First-principles data

rhombohedral Mg$_3$MoO$_6$ (R3), gap: HSE06, wavelength: 589, thickness: 500 by r2SCAN with independent particles and HSE06's gap => electronic permittivity by independent particles 4.48
orthorhombic K$_2$O (Pnma) by r2SCAN with independent particles and HSE06's gap => electronic permittivity by independent particles 2.96, Abbe number 23.1, spread of the onset of absorption between polarisations 0.16 eV, absorption coefficient at 589 nm 0.00 per μm
orthorhombic Sr$_3$SiI$_2$ (Immm) by r2SCAN+rVV10 with independent particles and r2SCAN+rVV10's gap => electronic permittivity by independent particles 9.43, spread of the onset of absorption between polarisations 0.52 eV
cubic Na$_3$SBr (Pm$\bar{3}$m), gap: HSE06, wavelength: 589, thickness: 500 by r2SCAN with independent particles and HSE06's gap => electronic permittivity by independent particles 2.88
GaSi2P (R3m) by an independent-particle absorption spectrum (r2SCAN, shifted to HSE06's gap) => electronic permittivity by independent particles 10.17, long-wave birefringence by independent particles 0.075, long-wave refractive index by independent particles 3.19, spread of the onset of absorption between polarisations 0.37 eV, calculated height of the onset of absorption above the band gap 1.12 eV
cubic Li$_3$NbS$_4$ (P$\bar{4}$3m) by r2SCAN with independent particles and HSE06's gap => electronic permittivity by independent particles 3.76, Abbe number 14.4, spread of the onset of absorption between polarisations 0.00 eV, limiting solar efficiency of a film 500 nm thick 0.0 %, absorption coefficient at 589 nm 0.00 per μm
thallium chloroplatinate (Fm$\bar{3}$m) by r2SCAN+rVV10 with independent particles and r2SCAN+rVV10's gap => electronic permittivity by independent particles 5.18, spread of the onset of absorption between polarisations 0.00 eV
LiCa3NbN4 (C2/c) by r2SCAN with independent particles and HSE06's gap => electronic permittivity by independent particles 5.09, spread of the onset of absorption between polarisations 0.53 eV, limiting solar efficiency of a film 500 nm thick 5.9 %, absorption coefficient at 589 nm 0.00 per μm
Pt3V2Se8 (Pbam) by an independent-particle absorption spectrum (r2SCAN, shifted to HSE06's gap) => electronic permittivity by independent particles 16.00, long-wave birefringence by independent particles 0.040, long-wave refractive index by independent particles 4.00, spread of the onset of absorption between polarisations 0.20 eV, calculated height of the onset of absorption above the band gap 0.10 eV
orthorhombic Na$_2$Te$_3$ (Immm) by r2SCAN+rVV10 with independent particles and HSE06's gap => electronic permittivity by independent particles 14.05, spread of the onset of absorption between polarisations 0.84 eV, limiting solar efficiency of a film 500 nm thick 5.5 %, absorption coefficient at 589 nm 70.03 per μm
monoclinic Ca$_2$MgGaN$_3$ (Cm), gap: HSE06, wavelength: 589, thickness: 500 by r2SCAN with independent particles and HSE06's gap => electronic permittivity by independent particles 5.35
orthorhombic CsZnAs (Imma), gap: HSE06, wavelength: 589, thickness: 500 by r2SCAN with independent particles and HSE06's gap => electronic permittivity by independent particles 6.42
Li2Cd3SiAs4 (P-42m) by r2SCAN with independent particles and r2SCAN's gap => electronic permittivity by independent particles 11.50, spread of the onset of absorption between polarisations 0.09 eV
In2TiOF4 (Pnma) by r2SCAN+rVV10 with independent particles and HSE06's gap => electronic permittivity by independent particles 4.72, spread of the onset of absorption between polarisations 0.37 eV, limiting solar efficiency of a film 500 nm thick 9.6 %, absorption coefficient at 589 nm 0.00 per μm
Cs2Zn2AsP (P-6m2) by r2SCAN+rVV10 with independent particles and HSE06's gap => electronic permittivity by independent particles 7.50, spread of the onset of absorption between polarisations 0.86 eV, limiting solar efficiency of a film 500 nm thick 21.0 %, absorption coefficient at 589 nm 10.18 per μm
orthorhombic Cs$_2$CdGe$_4$ (Imm2), gap: own, wavelength: 1550, thickness: 500 by r2SCAN+rVV10 with independent particles and r2SCAN+rVV10's gap => electronic permittivity by independent particles 7.95
trigonal Ga$_3$AlSe$_4$ (P3m1) by r2SCAN with independent particles and vdW-DF-cx's gap => electronic permittivity by independent particles 8.27, spread of the onset of absorption between polarisations 1.04 eV
trigonal BaGaSnH (P3m1) by r2SCAN with independent particles and G0W0's gap => electronic permittivity by independent particles 14.34
monoclinic Hg$_3$SnF$_6$ (C2/m) by r2SCAN with independent particles and HSE06's gap => electronic permittivity by independent particles 4.15, Abbe number 6.4, spread of the onset of absorption between polarisations 0.11 eV, limiting solar efficiency of a film 500 nm thick 2.5 %, absorption coefficient at 589 nm 0.00 per μm
tetragonal ZrNCl (P4/nmm) by r2SCAN+D4 with independent particles and r2SCAN+D4's gap => electronic permittivity by independent particles 6.05, spread of the onset of absorption between polarisations 0.92 eV [measured: ZrNCl (R-3m): electronic permittivity = 5 (in the basal plane, optical reflectivity)]
triclinic Sr$_8$Al$_{12}$O$_{21}$Te$_2$ (P1) by r2SCAN with independent particles and HSE06's gap => electronic permittivity by independent particles 3.48, spread of the onset of absorption between polarisations 1.10 eV, limiting solar efficiency of a film 500 nm thick 15.9 %, absorption coefficient at 589 nm 0.00 per μm
orthorhombic K$_2$ZrS$_3$ (Cmc2$_1$), gap: HSE06, wavelength: 589, thickness: 500 by r2SCAN+rVV10 with independent particles and HSE06's gap => electronic permittivity by independent particles 4.42
monoclinic Ba$_2$P$_2$Se$_6$ (P2$_1$/c) by r2SCAN with independent particles and HSE06's gap => electronic permittivity by independent particles 5.63, Abbe number 12.3, spread of the onset of absorption between polarisations 0.08 eV, limiting solar efficiency of a film 500 nm thick 2.0 %, absorption coefficient at 589 nm 0.00 per μm
cubic Mg$_2$Si by r2SCAN with independent particles and G0W0's gap => electronic permittivity by independent particles 12.69, spread of the onset of absorption between polarisations 0.00 eV [measured: electronic permittivity = 13.3 (300 K, quoted from Madelung's handbook)]
tetragonal KAgMg$_2$F$_6$ (P4/mmm) by r2SCAN with independent particles and HSE06's gap => electronic permittivity by independent particles 2.20, Abbe number 85.6, spread of the onset of absorption between polarisations 0.83 eV, absorption coefficient at 589 nm 0.00 per μm
tetragonal CsNbO$_2$F$_2$ (P4/mmm), gap: HSE06, wavelength: 589, thickness: 500 by r2SCAN+rVV10 with independent particles and HSE06's gap => electronic permittivity by independent particles 3.63
hexagonal KZnSb (P6$_3$/mmc) by r2SCAN+rVV10 with independent particles and HSE06's gap => electronic permittivity by independent particles 8.89, spread of the onset of absorption between polarisations 1.05 eV, limiting solar efficiency of a film 500 nm thick 32.2 %, absorption coefficient at 589 nm 11.17 per μm
orthorhombic MgInBr$_3$ (Cmcm) by r2SCAN+rVV10 with independent particles and HSE06's gap => electronic permittivity by independent particles 4.47, Abbe number 15.9, spread of the onset of absorption between polarisations 0.32 eV, absorption coefficient at 589 nm 0.00 per μm
Na3NbS4 (I-43m) by r2SCAN with independent particles and HSE06's gap => electronic permittivity by independent particles 5.26, spread of the onset of absorption between polarisations 0.00 eV, limiting solar efficiency of a film 500 nm thick 8.6 %, absorption coefficient at 589 nm 0.00 per μm
monoclinic GeAs (C2/m) by r2SCAN with independent particles and optB86b-vdW's gap => electronic permittivity by independent particles 18.35, spread of the onset of absorption between polarisations 0.48 eV
CsKAs3 (Fmmm) by an independent-particle absorption spectrum (r2SCAN, shifted to HSE06's gap) => electronic permittivity by independent particles 7.71, spread of the onset of absorption between polarisations 0.58 eV, calculated height of the onset of absorption above the band gap 0.11 eV
SrInAsO (R3m) by r2SCAN with independent particles and r2SCAN's gap => electronic permittivity by independent particles 7.31, spread of the onset of absorption between polarisations 1.13 eV